We ran DFT (PBEsol) on tetragonal magnesium difluoride (-1% (001) biaxial strain) and found that its calculated smallest valence-to-conduction band gap at the same k-point is 6.984 eV. Experimentally, unstrained MgF2 (P42/mnm) has a band gap of 12.4 eV (reflectance).